First-principles data

Q: What does HSE06@PBE give for a sheet of As2Se3 (+1.6% uniaxial strain along a shortest lattice vector)?
A: The conduction band minimum below the vacuum level is 3.43 eV.

Q: What does DFT-PBEsol give for hexagonal tungsten carbide in P-6m2, hexagonal (biaxially strained by +1.5% in the (0001) plane)?
A: The DOS near EF (about ±0.2 eV) is 0.162 states/eV per atom, the mean Fermi speed is 5.034 10⁵ m/s, the energy relative to the unstrained structure is 12.93 meV atom⁻¹ and the direction-averaged in-plane stress σip (positive for tension) is 12.88 GPa.

Q: What does DFT-PBE give for trigonal magnesium phosphide (Mg3P2) in P-3m1, trigonal (biaxially strained by -0.5% in the (0001) plane)?
A: The average volume per atom is 20.0 Å3/atom.
In experiments on unstrained Mg3P2 (Pn-3m), the volume is 20.75 Å³/atom (diffraction).

Q: What does DFT (LDA) give for Sn3Si5 in Cm (-2.4% uniaxial strain along [100]) (remark: doubtful)?
A: The DOS near EF (about ±0.4 eV) is 0.117 states/eV per atom.

Task: estimate the optB88-vdW result for monoclinic MgMnZnN3 in Cc, monoclinic (nonmagnetic calculation) (remark: doubtful: it includes the strain energy of another functional's geometry).
Answer: E − EFM (FM-initialized reference) 197.9 meV per Mn atom

Q: What does DFT-PBEsol give for a two-dimensional structure of BiSbSe3 (-1% uniaxial strain along the shortest lattice vector)?
A: The ionisation energy is 5.57 eV.

Task: estimate the DFT-PBEsol result for cubic titanium nitride (TiN) in Fm-3m, cubic (using the ZrN cell parameters).
Answer: single-crystal elastic constant C44 128.5 GPa, Poisson's ratio (Voigt–Reuss–Hill average) 0.129, longitudinal sound speed in the polycrystalline material 6.847 km/s, vt (polycrystal) 4.467 km/s and θD from elastic constants 640.6 K
In experiments on unstrained TiN (cubic, Fm-3m), the Poisson's ratio is 0.19. In experiments on unstrained TiN (rock-salt (B1), Fm-3m), the Debye temperature is 636 K.

Q: What does rev-vdW-DF2 give for rock-salt zirconium nitride in Fm-3m, cubic (remark: without LO-TO splitting)?
A: The ω_max(Γ) is 494 1/cm.

Q: What does DFT-PBEsol give for hexagonal dimanganese phosphide (Mn2P) in P-62m, hexagonal (nonmagnetic calculation)?
A: The DOS near EF (about ±0.2 eV) is 1.120 states/eV per atom.

Q: What does revPBE give for trigonal Cd4Pb2S5Te in P3m1, trigonal (remark: without LO-TO splitting)?
A: The ω_max(Γ) is 279 1/cm.

Q: What does r²SCAN+SOC give for tetragonal TiW2N3 in I4/mmm, tetragonal?
A: The DOS near EF (about ±0.2 eV) is 0.454 states/eV per atom.

Task: estimate the r²SCAN+rVV10 result for monoclinic Cu2InAlO4 in P2/m, monoclinic.
Answer: average electron effective mass 0.55 m_0

Task: estimate the HSE06@PBE result for trigonal GaAlAs2 in P3m1, trigonal (using the GaAlP2 cell parameters).
Answer: calculated energy gap 1.84 eV

Q: What does HSE06@PBE give for Na3TaNb2O9 in P-3m1?
A: The calculated energy gap is 3.66 eV.

Q: What does r²SCAN+D4 give for rhombohedral Ag3AsSe3 in R3c, rhombohedral (biaxially strained by -2% in the (0001) plane)?
A: The calculated energy gap is 0.87 eV.

Q: What does PET-OMat-S (machine-learned potential) give for orthorhombic WMo2 in Fmmm, orthorhombic (applied [100]–[001] shear of +2.4%)?
A: The energy relative to the unstrained structure is 3.082 meV atom⁻¹ and the σ_shear is 2.592 GPa.

Q: What does SevenNet-0 (machine-learned potential) give for tetragonal Co2RuPtCu4 in P4mm, tetragonal?
A: The enthalpy of formation is 0.08 eV atom⁻¹.

Q: What does DFT-PBE give for rhombohedral manganese(II) oxide (MnO) in R-3m, rhombohedral?
A: The maximum local spin moment is 4.322 μB.
When it is measured, the ordered moment is 4.7 μB (NaCl type, rhombohedrally distorted, for Mn).

Task: estimate the DFT-PBE result for hexagonal TaSi in P63/mmc, hexagonal (1.5 GPa) (remark: doubtful).
Answer: mean Fermi speed 3.828 10⁵ m/s

Q: What does DFT-PBEsol give for trigonal CsRbPb2Sn2O7 in P3, trigonal (+2% strain applied along the [1-100] axis) (remark: doubtful: the cells may differ in a second way, such as a distortion that only some of them made, so their differences needn't come from the stated change)?
A: The average volume per atom is 22.0 Å3/atom.

Q: What does DFT-PBEsol give for cubic Ca6BiSbN2 in Fm-3m, cubic?
A: The enthalpy of formation is -1.14 eV atom⁻¹.

Task: estimate the DFT-PBEsol result for Cd3PbSe4 in Amm2.
Answer: theoretical density 5.825 g cm⁻³, nearest-neighbor distance averaged over all atoms 2.675 Å, unit-cell parameter a 4.355 Å, cell length b 9.099 Å, cell length c 12.38 Å and mean Se-site bond distance (CN = 4) 2.718 Å

Q: What does DFT-PBEsol give for ilmenite lithium niobate?
A: The calculated smallest direct gap is 3.746 eV.
Measurements on LiNbO3 (R3c) find a smallest direct gap of 3.8 eV (single crystal, optical absorption).

Task: estimate the PET-OMat-S (machine-learned potential) result for trigonal Ni2In3 in P-3m1, trigonal.
Answer: average volume per atom 18.2 Å3/atom
Experimentally, it has a volume of 17.65 Å³/atom (diffraction).